Within r2SCAN, CsPbCl3 (cesium lead chloride) (I4/mcm) is found to have a volume of 35.5 Å³/atom. In experiments on CsPbCl3 (Pm-3m), the volume is 35.22 Å³/atom (diffraction).
HgRh2Nb (I4/mmm) (+2% equibiaxial strain in (001)) was studied in r²SCAN+SOC, where its volume equals 16.1 Å³/atom.